Simulation summary

r2SCAN predicts that the (110) surface of SnS (space group P4/nmm) (8.8 Å film) has a surface formation energy of 0.21 J/m². PBEsol gives triclinic Ga<sub>4</sub>Al<sub>4</sub>P<sub>7</sub>As (space group P1, #1) a calculated maximum bandgap in the neighbourhood of the Fermi energy of 1.349 eV and a calculated HOMO-LUMO gap of 1.349 eV. PET-OMat-S (machine-learned potential) gives monoclinic InGa<sub>4</sub>As<sub>4</sub>Sb (space group Cm, #8) a G<sub>VRH</sub> of 32.24 GPa, a VRH Young's modulus of 80.50 GPa, a Hill-averaged Poisson ratio of 0.248, a calculated Vickers hardness (empirical relation) of 4.868 GPa, a v<sub>L</sub> (polycrystal) of 4.311 km s⁻¹ and a transverse sound velocity v<sub>t</sub> of the polycrystalline aggregate of 2.494 km s⁻¹. MACE-MPA-0 (machine-learned potential) predicts that As on the Sn site in rhombohedral molybdenum tin selenide (Mo<sub>6</sub>SnSe<sub>8</sub>) (space group R-3, #148) (1 out of 4) has a ΔE<sub>sub</sub> of 1.32 eV. HISS gives a (3 1 1)-oriented surface of diamond cubic Si (space group Fd-3m, #227) (H-terminated 16.4 Å slab) a calculated E<sub>g</sub> of 1.79 eV. Experiment gives bulk Si (diamond cubic, Fd-3m) a band gap of 1.1 eV. HLE17 gives Te on the Se site (site 1 of 2) in a sheet of Ge<sub>4</sub>SSe<sub>3</sub> (8.33% Te-doped) an E<sub>vac</sub> − E<sub>VBM</sub> of 5.61 eV. HSE12s gives a neutral Y vacancy in YCu3P2 (space group P-1) (24-atom cell) a density of electronic states g(E) within roughly 0.4 eV on either side of the Fermi level of 0.165 states/eV per atom. HSEsol predicts that a two-dimensional crystal of monoclinic Mo<sub>2</sub>S<sub>2</sub>SeTe (space group Cm, #8) (2L) (remark: doubtful) has a CBM depth below vacuum of 4.77 eV. PBEsol gives a (1 0 0)-oriented surface of orthorhombic Ta-Sn compound TaSn<sub>2</sub> (space group Fddd, #70) (7.0 Å thick film) a work function Φ of 4.15 eV. HSE06 gives rhombohedral NaZr<sub>2</sub>AsTe<sub>2</sub> (space group R-3m, #166) a density of electronic states g(E) within roughly 0.4 eV on either side of the Fermi level of 0.245 states/eV per atom. r2SCAN predicts that Ni on the Ga site in zincblende GaSb (1 out of 16) has an a of 6.106 Å, an average bond length at the dopant site (4 nearest neighbors) of 2.497 Å and a volume change per atom of -1.234 %. r2SCAN+D3(BJ) gives the As_{Se} defect (site 4 of 4) in Mo3ReSe8 (space group Imm2) (substituted fraction x = 1/16) a ΔE<sub>sub</sub> of 0.06 eV.